## Ta3NbC2N2 [Pmm2]
GGA-PBEsol results
incompressibility: 327 GPa

## ordered Ga0.2Al0.8As [Imm2]
GFN1-xTB (tight binding) results
G_Hill: 28.23 GPa
VRH Young's modulus: 73.92 GPa
Poisson's ratio (Voigt–Reuss–Hill average): 0.309
theoretical Vickers hardness (Hv, empirical model): 4.263 GPa
longitudinal sound velocity vl (polycrystalline): 4.968 km s⁻¹
transverse elastic wave velocity in the polycrystal: 2.610 km s⁻¹

## ZnSe [Cm]
r²SCAN results
atomic volume: 22.7 Å^3/atom
lab value: ZnSe (F-43m): volume = 22.76 Å³/atom (diffraction)

## ZrTiFeAl3 [R3m]
EAM (force field) results
remark: doubtful: it relaxed to a cell whose proportions differ from the given one's by over 8%
minimum optical phonon frequency ω_min at the Γ point (imaginary modes negative): 18.89 cm⁻¹

## In2BiS [R-3m]
HSE results
remark: doubtful: it relaxed to a cell whose proportions differ from the given one's by over 8%; without LO-TO splitting
highest optical phonon frequency at Γ: 116 cm⁻¹

## MnCo [Pmma], at 2 GPa
GGA-PBEsol results
computed energy band gap: 0.00 eV

## CdAs2 [I4122], -1% biaxial strain in the (001) plane
GGA-PBEsol results
cell parameter a: 7.880 Å
c: 4.711 Å
volumetric mass density: 5.955 g/cc
mean distance to the closest neighbouring atom: 2.530 Å
shortest As nearest-neighbour distance: 2.453 Å
longest As–X distance (X = first-shell neighbor): 2.684 Å
lab value: unstrained CdAs2 (tetragonal, I4122): a = 7.95, c = 4.68 Å, density = 5.64 g/cm³

## L12 Ni3Fe [Pm-3m], -3% uniaxial strain along [110], other dimensions held
r2SCAN+rVV10 results
magnetization M: 1.31 μ_B/atom
lab value: unstrained Ni3Fe (Pm-3m): saturation moment per atom = 1.183 μB (magnetic induction)